First-principles data

zinc-blende BP (F-43m) by LDA → calculated smallest direct gap 3.423 eV; vs measured: BP (F-43m): smallest direct gap 4.25 eV (film, photo- and electroreflectance)
zinc-blende magnesium selenide (F-43m) by PW91 → calculated smallest direct gap 2.651 eV; vs measured: band gap 4.05 eV (zinc blende, 300 K)